First-principles data

When Pb2ZrTiO6 (R3m, No. 160) is calculated with DFT-PBEsol, the energy relative to the Pmm2 structure is -2.65 meV/atom.
We ran LAK on Sb4O4SeTe (C2/m) and found that its computed band gap is 0.2 eV.
When RbNdTe2 (R-3m) (on the lattice of KNdTe2) is calculated with DFT-PBE, the density of states within about 0.2 eV of the Fermi level is 3.923 states/eV per atom, the mean Fermi velocity is 0.267 10⁵ m/s, the spin polarisation near the Fermi level is 100 % and the largest spin moment on one atom is 3.207 μB.
We ran DFT (r2SCAN) on rock salt NaBr (Fm-3m, No. 225) (at p = 4.5 GPa) and found that its volume is 23 Å³/atom. Experiment gives NaBr (Fm-3m) at ambient pressure a volume of 26.65 Å³/atom (305 K, diffraction).
We ran MEAM (force field) on wurtzite AlN (P63mc) (+1% uniaxial strain along [11-20]) and found that its energy relative to the unstrained cell is 0.553 meV/atom and its uniaxial stress, positive in tension is 1.502 GPa.
We ran DFT-PBE on ZnSiO3 (R32, No. 155) (+1% isotropic strain within the (0001) plane) (remark: doubtful) and found that its hole mass (harmonic mean over directions) is 1.361 m_e.
We ran DFT (r2SCAN) on SbNbP2Cl2 (P-6m2, No. 187) and found that its density of states within about 0.2 eV of the Fermi level is 0.448 states/eV per atom.
We ran SevenNet-0 (machine-learned potential) on Ru3Co6Ni5 (P3m1, No. 156) and found that its elastic constant C44 is 54.97 GPa.
We ran DFT-PBE on Ca2TiRuO6 (P4/mmm, No. 123) (remark: doubtful: it includes the strain energy of another functional's geometry) and found that its formation energy is -2.4 eV/atom.
We ran PBE+D3(BJ) on GaB5N3P3 (Amm2, No. 38) and found that its formation energy is 0.0 eV/atom.
We ran r2SCAN+rVV10 on MgAl2HfO6 (P4/mmm, No. 123) (remark: without LO-TO splitting) and found that its highest zone-center phonon is 896 cm-1.
We ran DFT-PBE on MgSiO3 (C2/m, No. 12) (+2.25% axial strain in the [010] direction) (remark: without LO-TO splitting) and found that its highest zone-center phonon is 1000 cm-1. When unstrained MgSiO3 (R-3) is measured, the highest zone-centre phonon is 802 cm⁻¹ (powder, 293 K, Raman spectroscopy).
We ran DFT-PBE on wurtzite GaN (+4.5% isotropic strain within the (0001) plane) (remark: doubtful) and found that its mean electronic relative permittivity is 6.670 and its long-wavelength refractive index (mean over directions) is 2.583. In the lab, unstrained GaN (P63mc) shows a refractive index of 2.6 (at 400 nm). In the lab, unstrained GaN (wurtzite, P63mc) shows an electronic permittivity of 5.4.
We ran PET-OMat-S (machine-learned potential) on WC-type NbN (-1.6% isotropic strain within the (10-10) plane) and found that its volume is 11 Å³/atom. In the lab, unstrained NbN (P-6m2) shows a volume of 10.44 Å³/atom (diffraction).
When HgSO4 (F-43m) is calculated with DFT (LDA) (remark: doubtful: the cell is unstable against strain in DFT), the elastic constant C11 is 64.57 GPa, the elastic constant C12 is 72.48 GPa and the elastic constant C44 is -10.64 GPa.
We ran SevenNet-0 (machine-learned potential) on TiAg3 (Pm-3m, No. 221) and found that its lowest optical phonon at the zone centre (negative if imaginary) is 101.0 cm⁻¹.
We ran hybrid DFT (HSE06) on Sc2Ga2Al3N7 (Cm, No. 8) (-3.6% isotropic strain within the (001) plane) and found that its computed smallest direct gap is 3.723 eV.
We ran DFT-PBEsol on ferroelectric LiNbO3 (+2.4% isotropic strain within the (10-10) plane) and found that its volume is 11 Å³/atom. In experiments on unstrained LiNbO3 (R3c), the volume is 10.63 Å³/atom (293 K, diffraction).
When Ga3AlO6 (Cm) (at 8 GPa) is calculated with DFT-PBE, the volume is 10 Å³/atom.
We ran DFT-PBEsol on Ru2Co2Zn2SiGe (P-4m2) (+6.75% shear strain between [100] and [001]) and found that its mean distance to the nearest neighbour is 2.399 Å, its shortest distance from Co to its first shell of neighbours is 2.353 Å and its longest distance from Co to its first shell of neighbours is 2.964 Å.
We ran DFT (r2SCAN) on H2Mg2SiO5 (Imm2, No. 44) and found that its hole mass (harmonic mean over directions) is 6.673 m_e.
When HfWN2 (Ama2, No. 40) is calculated with DFT-PBEsol (remark: doubtful: it includes the strain energy of another functional's geometry), the energy relative to the P-6m2 order with 25% unlike pairs is -72.31 meV/atom.
We ran PBE+U on ordered Hf0.25Ti0.75O2 (Cmmm, No. 65) (+3% isotropic strain within the (100) plane) and found that its hole mass (harmonic mean over directions) is 2.090 m_e.
We ran DFT-PBE on PtBi (P6_3/mmc, No. 194) (fixed PtSn cell) and found that its lowest optical phonon at the zone centre (negative if imaginary) is 92.06 cm⁻¹.
We ran DFT-PBE on HfN (F-43m) (-1% biaxial strain in the (110) plane) and found that its computed band gap is 0.0 eV. In the lab, unstrained HfN (Fm-3m) shows a band gap of 0 eV (a metal, no gap).
When Co2Ni2GeSi3 (Pm, No. 6) is calculated with DFT-PBE, the volume is 12 Å³/atom.
We ran DFT (LDA) on TiTa3Ru4 (Cmmm, No. 65) and found that its volume is 15 Å³/atom.
We ran DFT (LDA) on ordered In0.75Ga0.25Se (Cmmm, No. 65) (+3% axial strain in the [001] direction) and found that its density of states within about 0.2 eV of the Fermi level is 0.388 states/eV per atom.
We ran DFT-PBE on ZrScInC (P-6m2, No. 187) (-1% isotropic strain within the (10-10) plane) and found that its computed band gap is 0.0 eV.
When LuScAl2O6 (P2_1/c, No. 14) is calculated with MACE-MPA-0 (machine-learned potential), the lowest optical phonon at the zone centre (negative if imaginary) is -117.5 cm⁻¹.
We ran DFT (r2SCAN) on HfTi2TaSi8 (Pm) (at 2 GPa) and found that its volume is 15 Å³/atom.
We ran DFT (r2SCAN) on rock-salt BaSe (Fm-3m) and found that its volume is 37 Å³/atom. Measurements on it find a volume of 35.94 Å³/atom (diffraction).